When Zr5Sn (Cmmm) is calculated with r2SCAN (remark: without LO-TO splitting), the ω_max(Γ) is 200 cm^-1. When La2PdIrAl4 (Amm2, orthorhombic) is calculated with r2SCAN, the density of states within about 0.2 eV of the Fermi energy is 0.691 states/eV per atom. When cubic GeTe (Fm-3m) is calculated with PBEsol, the maximum zone-centre vibrational frequency of the computational cell is 88.43 cm^-1. We ran PBEsol+SOC on MnTaGaC (P-3m1, trigonal) and found that its density of states within about 0.2 eV of the Fermi energy is 0.388 states/eV per atom, its largest local spin magnetic moment μ_spin is 2.301 μ_B and its maximum absolute site-resolved orbital moment m_orb is 0.015 μ_B. When ScGa2AlN4 (P2/m, monoclinic) (on the lattice of ScIn2AlN4) is calculated with HSE06, the calculated bandgap is 1.9 eV. We ran r2SCAN on dhcp palladium and found that its calculated density is 11.82 g cm⁻³, its avg. NN distance rNN is 2.754 angstrom, its a is 2.754 angstrom, its lattice constant c is 9.101 angstrom and its min. NN distance for Pd is 2.754 angstrom. As measured, Pd (Fm-3m) has a density of 12 g/cm³ (near STP). When PtS (platinum monosulfide) (P42/mmc, tetragonal) (-1.5% uniaxial strain along [100]) is calculated with PBEsol0+SOC, the lowest Γ-point phonon frequency excluding acoustic modes (imaginary reported as negative) is 115.4 cm^-1. When CoAu2CuSn2 (Immm) (-0.75% uniaxial strain along [100]) is calculated with TASK (remark: not the ground state; doubtful: the run may have ended in a false, metastable or unconverged electronic or spin state), the magnetic moment per atom is 0.3 μB/atom. When YScSb (P4/nmm) is calculated with PBEsol, the calculated bandgap is 0.0 eV. When VZn3 (Cmcm, orthorhombic) is calculated with HSEsol, the magnetic moment per atom is 0.4 μB/atom. When ordered BaS0.25Se0.75 (R-3m, rhombohedral) (on the lattice of Pb4SSe3) is calculated with PBEsol (remark: without LO-TO splitting), the ω_max(Γ) is 260 cm^-1. We ran PET-OMat-S (machine-learned potential) on MAX-phase V2GaC (+3.6% uniaxial strain along [11-20], other dimensions held) (remark: without LO-TO splitting) and found that its ω_max(Γ) is 671 cm^-1. We ran WC on Be2Zn2S3Se (Pm, monoclinic) and found that its hole conductivity effective mass (directional harmonic mean) is 0.473 mₑ. We ran r2SCAN on NaLi2MoF6 (R-3, rhombohedral) (+3% uniaxial strain along [0001], other dimensions held) and found that its magnetic moment per atom is 0.3 μB/atom. We ran r2SCAN on Pb8SSe6Te (Cmmm, orthorhombic) (remark: doubtful) and found that its electron band mass is 0.15 mₑ. When CaCu2 (Imma, orthorhombic) is calculated with MACE-MPA-0 (machine-learned potential), the incompressibility is 50 GPa. When ordered Zr2.5Ti0.5Sn (I4/mmm, tetragonal) (+3% shear strain between [001] and [110]) is calculated with PBEsol, the lowest Γ-point phonon frequency excluding acoustic modes (imaginary reported as negative) is 21.35 cm^-1. We ran r2SCAN+D3(BJ) on ZrSSe (R-3m) and found that its atomic volume is 24 A^3/atom. We ran PBEsol on ferroelectric lithium tantalate (-1.6% biaxial strain in the (10-10) plane) and found that its atomic volume is 10 A^3/atom. Experiment gives unstrained LiTaO3 (R3c) a volume of 10.57 Å³/atom (293 K, diffraction). We ran HSE06 on MgScInZn (Pmmm, orthorhombic) and found that its E_form is -0.3 eV/atom. When Mg4CdZnS6 (P2/m) is calculated with r2SCAN, the calculated smallest direct gap is 2.276 eV. We ran vdW-DF2 on PtNiCu2 (I4/mmm) and found that its density of states within about 0.2 eV of the Fermi energy is 1.332 states/eV per atom, its Drude ħω_p (rms average over x, y and z) is 5.401 eV, its ab-plane unscreened plasma frequency is 5.743 eV, its intraband plasma frequency ωp (E ∥ c) is 4.644 eV, its ρ0λ averaged over transport directions is 8.439 10⁻¹⁶ Ω m² and its in-plane ρλ product is 7.277 10⁻¹⁶ Ω m². We ran GFN1-xTB (tight binding) on wurtzite indium(III) phosphide (+0.5% uniaxial strain along [1-100]) and found that its energy difference ΔE with respect to the unstrained lattice is 0.148 meV atom⁻¹ and its uniaxial tensile stress (negative in compression) is 0.359 GPa. When ZrPd2Au (Fmmm, orthorhombic) is calculated with r2SCAN+D3(BJ), the density of states within about 0.4 eV of the Fermi energy is 0.313 states/eV per atom. When In3Al3Sb2As4 (P3m1, trigonal) (-3% biaxial strain in the (11-20) plane) is calculated with PBEsol (remark: without LO-TO splitting), the ω_max(Γ) is 378 cm^-1. We ran MACE-MPA-0 (machine-learned potential) on Re2CoAl3 (P4/mmm, tetragonal) and found that its lowest Γ-point phonon frequency excluding acoustic modes (imaginary reported as negative) is 78.73 cm^-1. We ran r2SCAN on ZrHfAg (P4/nmm) and found that its atomic volume is 21 A^3/atom. We ran RPA@r2SCAN on ZrNi2Si2 (I4/mmm) and found that its E_form is -0.7 eV/atom. We ran LDA on Ta3Te (Pm-3n, cubic) and found that its Poisson's ratio νH in the Hill approximation is 0.296, its aggregate compressional wave velocity VP is 4.567 km/s, its shear sound speed (polycrystalline) is 2.457 km/s and its Debye temperature from elastic constants is 314.3 K. When InN (F-43m) (+2.4% uniaxial strain along [111]) is calculated with GFN1-xTB (tight binding), the energy difference ΔE with respect to the unstrained lattice is 2.739 meV atom⁻¹ and the uniaxial tensile stress (negative in compression) is 2.238 GPa. When LaNi2Al3 (P6/mmm, hexagonal) is calculated with HSE06, the lowest Γ-point phonon frequency excluding acoustic modes (imaginary reported as negative) is 120.5 cm^-1. When Ti2CuAl3 (Pm, monoclinic) is calculated with EAM (force field) (remark: doubtful: it relaxed to a cell whose proportions differ from the given one's by over 8%; without LO-TO splitting), the ω_max(Γ) is 305 cm^-1.